PET-OMat-S (machine-learned potential) run on cubic MgLi2Sn (Fm-3m) finished: enthalpy of formation = -0.34 eV per atom
r²SCAN+rVV10 run on orthorhombic ZnSiO3 (Imm2), initially of Imm2 symmetry (remark: doubtful: it includes the strain energy of another functional's geometry) finished: enthalpy of formation = -2.39 eV per atom; vs lab value: ZnSiO3 (phase not stated): formation enthalpy -1260 kJ/mol (298 K)
PET-MAD-S 1.6 (machine-learned potential) run on hexagonal AlBN2 (P-6m2) (remark: doubtful: it includes the strain energy of another functional's geometry) finished: enthalpy of formation = -0.55 eV per atom
MACE-MPA-0 (machine-learned potential) run on hexagonal MoAs (P6_3/mmc) finished: enthalpy of formation = -0.20 eV per atom
LDA run on tetragonal La2ScAlO6 (P4/mmm) finished: enthalpy of formation = -3.71 eV per atom
rev-vdW-DF2 run on trigonal V2Mo2Se3Te5 (P3m1) finished: enthalpy of formation = -0.41 eV per atom
SCAN run on orthorhombic SnSi2CGe2 (Imm2) (remark: doubtful: it includes the strain energy of another functional's geometry) finished: enthalpy of formation = 0.20 eV per atom
PBEsol run on monoclinic TaNbN2 (Pm) finished: enthalpy of formation = -1.37 eV per atom
optB88-vdW run on cubic TiPd2Hg (Fm-3m) (remark: doubtful: it includes the strain energy of another functional's geometry) finished: enthalpy of formation = -0.32 eV per atom
PBE run on Ta3V3Ga5 (P63/mmc) finished: enthalpy of formation = -0.12 eV per atom
PBEsol run on orthorhombic GeSiCSn (Pmm2) finished: enthalpy of formation = 0.41 eV per atom
rev-vdW-DF2 run on HfNbCN (P4/mmm) finished: enthalpy of formation = -1.36 eV per atom
rev-vdW-DF2 run on HfSnS2Se2, sheet finished: enthalpy of formation = -0.87 eV per atom
PBE run on monoclinic ZrTi2PtSi4 (Pm) finished: enthalpy of formation = -0.63 eV per atom
PET-OMat-S (machine-learned potential) run on orthorhombic CoPtPdRu (Pmmm) finished: enthalpy of formation = 0.14 eV per atom
LDA run on BaMgC2O6 (R-3m), started as R32 finished: enthalpy of formation = -2.47 eV per atom; vs lab value: formation enthalpy -2351 kJ/mol, or -2.437 eV/atom (powder, 298.15 K, temperature dependence of the solubility product)
PET-OMat-S+D3(BJ) (machine-learned potential) run on orthorhombic Al3B3As4P2 (Amm2) finished: enthalpy of formation = 0.42 eV per atom
AM05 run on B31 NiSi (remark: doubtful: it includes the strain energy of another functional's geometry) finished: enthalpy of formation = -0.60 eV per atom; vs lab value: formation enthalpy -83.9 kJ/mol (298 K)
PBE+U run on tetragonal LuNi2F8 (I-42m) finished: enthalpy of formation = -2.90 eV per atom
MACE-MPA-0 (machine-learned potential) run on tetragonal Cd3S2Se (I-4m2) finished: enthalpy of formation = -0.64 eV per atom
PET-MAD-S 1.6+D3(BJ) (machine-learned potential) run on CdHgBr4 (P-4m2) finished: enthalpy of formation = -0.93 eV per atom
PET-MAD-S 1.6+D3(BJ) (machine-learned potential) run on ScGa3Al2N6 (P3m1) finished: enthalpy of formation = -1.21 eV per atom
PBE run on Sr2FeP3 (P21/c) finished: enthalpy of formation = -0.74 eV per atom
LDA run on trigonal InGaS2 (P3m1) finished: enthalpy of formation = -0.69 eV per atom
PBE run on trigonal PtNi2Fe3 (P3m1) (remark: doubtful: it includes the strain energy of another functional's geometry) finished: enthalpy of formation = -0.05 eV per atom
PBE run on W2AgNi (Pmmm) finished: enthalpy of formation = 0.47 eV per atom
PBEsol run on TaNb3Sb4 (Pmm2) (remark: doubtful: it includes the strain energy of another functional's geometry) finished: enthalpy of formation = -0.05 eV per atom
PBEsol run on orthorhombic TiGe3O8 (Pmmm) (remark: doubtful: it includes the strain energy of another functional's geometry) finished: enthalpy of formation = -2.05 eV per atom
SevenNet-0 (machine-learned potential) run on cubic FeIrNi2 (Fm-3m) finished: enthalpy of formation = 0.00 eV per atom
SevenNet-0 (machine-learned potential) run on rhombohedral LiZn5O3F5 (R3m) finished: enthalpy of formation = -1.96 eV per atom
PBE run on SnSiO4 (F222) finished: enthalpy of formation = -2.02 eV per atom
PBE run on delta′-NbN finished: enthalpy of formation = -1.14 eV per atom; vs lab value: NbN (phase not stated): formation enthalpy -56.2 kcal/mol (298 K)